* MoWSSe₃ in P3m1, -3% uniaxial strain along [0001]: B3LYP computed band-gap energy 1.48 eV
* NaCl-type InTe, at 1 GPa: PET-OMat-S (machine-learned potential) cell volume per atom 30.5 Å^3/atom; vs observed: InTe (Fm-3m) at ambient pressure: volume 29.22 Å³/atom (diffraction)
* ZrNbBSi in R3m: PW91 (remark: doubtful: it includes the strain energy of another functional's geometry) formation energy -0.50 eV atom⁻¹
* NbWMo in P3m1: PBEsol cell volume per atom 16.1 Å^3/atom
* TlIn₂P₃ in P3m1: PBEsol lattice constant a 4.188 Å, cell length c 10.26 Å, density ρ 5.617 g cm⁻³, average nearest-neighbor distance ⟨d_NN⟩ 2.554 Å, shortest P–X distance (X in the first shell) 2.543 Å, longest P–neighbour distance in the first coordination sphere 2.598 Å
* Ga₆AsSb₅ in Cm: PET-MAD-S 1.6 (machine-learned potential) formation energy -0.26 eV atom⁻¹
* Nb₅N₆ in P6₃/mcm, +3% biaxial strain in the (0001) plane: r2SCAN lattice constant a 5.365 Å, cell length c 10.22 Å, density ρ 7.149 g cm⁻³, average nearest-neighbor distance ⟨d_NN⟩ 2.170 Å, shortest N–X distance (X in the first shell) 2.152 Å, longest N–neighbour distance in the first coordination sphere 2.223 Å; vs observed: unstrained Nb5N6 (P63/mcm): a = 5.193, c = 10.38 Å (diffraction)
* GaB₇N₈ in Imm2, at 1.5 GPa: r2SCAN+D3(BJ) directional harmonic mean hole mass ⟨1/m_h*⟩⁻¹ 0.790 m_0
* ZrSSe, two-dimensional (2D) nanosheet: LDA average nearest-neighbor distance ⟨d_NN⟩ 2.564 Å, thickness between the outermost atoms 3.202 Å, lattice constant a 3.665 Å, lattice constant b 6.330 Å, average nearest-neighbor distance at the 6-coordinate Zr site 2.597 Å
* PtPdSi₂ in Pmc2₁: PET-MAD-S 1.6 (machine-learned potential) cell volume per atom 14.9 Å^3/atom
* Sn₃S₄Se₂ in P3m1: SCAN (remark: doubtful: it includes the strain energy of another functional's geometry) formation energy -0.41 eV atom⁻¹
* PtNi₃GeSi₃ in Pm, +1.5% biaxial strain in the (001) plane: PET-OMat-S (machine-learned potential) cell volume per atom 13.5 Å^3/atom